Simulation summary

According to PET-MAD-S 1.6 (machine-learned potential), rock-salt scandium(III) nitride (-1.5% (001) biaxial strain) has a mean atomic volume of 11.0 Å^3/atom. Experimentally, unstrained ScN (Fm-3m) has a volume of 10.94 Å³/atom (diffraction).
At the HSE06@PBE level, WSeTe (space group P6̄m2, #187) shows a computed electronic band gap of 1.08 eV.
According to DFT (PBEsol), Fe₄RhCo₃ (space group P4/mmm, #123) (-1.2% (001) biaxial strain) has a mean atomic volume of 11.4 Å^3/atom.
According to DFT (PBEsol), WMoO₆ (space group Pmm2, #25) (-0.75% uniaxial strain parallel to [001]) has a computed E_g^dir of 0.571 eV.
At the revPBE level, BaZnNF (space group P4/nmm) shows a m_e* of 0.33 m₀.
According to DFT (PBEsol), Pb₂SnSe₃ (space group P3̄m1, #164) (remark: doubtful) has a G_H of 31.17 GPa, an E_VRH of 78.56 GPa, an elastic stiffness coefficient c11 of 94.20 GPa, an elastic stiffness coefficient c12 of 26.90 GPa, an elastic stiffness coefficient c13 of 42.51 GPa and an elastic stiffness coefficient c33 of 79.07 GPa.
At the DFT (PBE) level, KNaTa₂S₆ (space group P4/mmm, #123) (pressurized to 4 GPa) (remark: doubtful) shows an average DOS within approximately ±0.2 eV of the Fermi level of 0.297 states/eV per atom.
According to DFT (PBE), Ti₃W₂Al₁₁ (space group P4mm, #99) has a mean atomic volume of 15.5 Å^3/atom.
At the HSE06@PBE level, a free-standing 2D crystal of Al₄TeSeS₂ shows a computed electronic band gap of 2.21 eV.
According to PET-OMat-S+D3(BJ) (machine-learned potential), InGa3Al2N6 (space group Cm) (remark: without LO-TO splitting) has a highest Γ-point phonon frequency of 748 cm⁻¹.
According to DFT (PBE), Na₂FeVO₄ (space group C2/m, #12) has a mean atomic volume of 10.7 Å^3/atom.
At the DFT-LDA level, In₃AlGa₂P₆ (space group P31m, #157) shows a mean atomic volume of 22.1 Å^3/atom.
At the DFT-LDA level, Cr3Si-type V₃As (remark: without LO-TO splitting) shows a highest Γ-point phonon frequency of 310 cm⁻¹.
According to DFT (PBEsol), FeSeO₄ (ferrous selenate) (space group Cmcm, #63) (remark: not the ground state) has a mass per unit volume of 5.074 g/cm^3, a cell length a of 6.404 angstrom and an average distance from the Fe site to its 6 nearest neighbors of 1.878 angstrom.
At the PET-OMat-S+D3(BJ) (machine-learned potential) level, Ga₃AlP₂As₂ (space group Amm2, #38) (+1.2% uniaxial strain parallel to [010]) shows an energy difference ΔE with respect to the unstrained lattice of 1.159 meV/atom and a longitudinal stress in uniaxial tension (+) or compression (−) of 1.379 GPa.
According to GW (G0W0 from PBEsol), WO3 (space group Pm-3m) (+1% biaxial strain in the (001) plane) has a computed electronic band gap of 0.95 eV. Experiment gives unstrained WO3 (P21/c) a band gap of 2.75 eV.
According to DFT (PBE), La₂ZnMo₃O₁₀ (space group I4̄m2, #119) (in the La₂ZnTi₃O₁₀ lattice) has an average DOS within approximately ±0.4 eV of the Fermi level of 0.495 states/eV per atom.
According to GW (G0W0 from PBE), BaAlSiH (space group P3m1) (+3% biaxial strain in the (10-10) plane, other dimensions held) (remark: doubtful: the step to a band edge, which was taken from another method's bands, may not hold here) has a computed electronic band gap of 0.94 eV.
According to DFT (PBE), AuAlAsI (space group R3m, #160) (+1.6% (0001) biaxial strain) has an energy difference ΔE with respect to the unstrained lattice of 3.558 meV/atom and a mean biaxial stress (tension positive) of 1.238 GPa.
At the DFT-LDA level, HfZn₂Al (space group P4/mmm, #123) shows an average DOS within approximately ±0.2 eV of the Fermi level of 0.296 states/eV per atom and an avg. Fermi velocity v_F of 6.812 10⁵ m/s.
At the DFT (PBE) level, PbAl₂HfO₆ (space group I4̄2m, #121) (remark: doubtful: it includes the strain energy of another functional's geometry) shows an enthalpy of formation of -2.57 eV/atom.
At the PET-OMAD-S (machine-learned potential) level, In₄N₃As (space group Amm2, #38) (-1% (010) biaxial strain) shows a mean atomic volume of 18.1 Å^3/atom.
At the r2SCAN+D3(BJ)-ATM level, LuSi₂TaO₈ (space group I4̄m2, #119) shows a lowest optical phonon frequency at Γ (imaginary shown as negative) of 126.1 cm⁻¹.
At the DFT-LDA level, TiRhCoAl (space group Pmmm, #47) shows an average DOS within approximately ±0.2 eV of the Fermi level of 0.867 states/eV per atom, an avg. Fermi velocity v_F of 2.553 10⁵ m/s and a largest atomic spin magnetic moment of 0.000 μB.
According to r2SCAN+rVV10, TaSnSe₄ (space group P2/m, #10) has a computed electronic band gap of 0.00 eV.
According to DFT (PBE), RbAu3PI (space group P3m1) has a mean atomic volume of 35.1 Å^3/atom.
According to r2SCAN meta-GGA, C15 MgZn₂ (space group Fd3̄m, #227) (remark: without LO-TO splitting) has a highest Γ-point phonon frequency of 278 cm⁻¹.
At the DFT (PBEsol) level, TiGeO4 (space group Pnc2) shows a mass per unit volume of 5.236 g/cm^3, a ⟨d_NN⟩ of 1.874 angstrom, a cell length a of 4.856 angstrom, a b-axis lattice constant of 4.483 angstrom, a unit cell dimension c of 5.375 angstrom and an average distance from the Ti site to its 6 nearest neighbors of 1.969 angstrom.
According to DFT (PBE), Ge₃Si₃N₈ (space group Cc, #9) (+2% (010) biaxial strain) has a cell length a of 8.247 angstrom, a b-axis lattice constant of 13.75 angstrom, a unit cell dimension c of 5.934 angstrom, a mass per unit volume of 4.089 g/cm^3, a ⟨d_NN⟩ of 1.793 angstrom and a smallest first-neighbour distance of germanium of 1.831 angstrom.
At the PET-OMAD-S (machine-learned potential) level, a free-standing 2D crystal of NbSSe (remark: without LO-TO splitting) shows a highest Γ-point phonon frequency of 356 cm⁻¹.
At the HSE06@PBE level, perovskite potassium trifluoromagnesate (space group Pm3̄m, #221) shows a computed electronic band gap of 9.46 eV.
According to PBEsol0, Pb₂HfTiO₆ (space group Fm3̄m, #225) (remark: doubtful: the step to a band edge, which was taken from another method's bands, may not hold here) has a computed E_g^dir of 4.746 eV.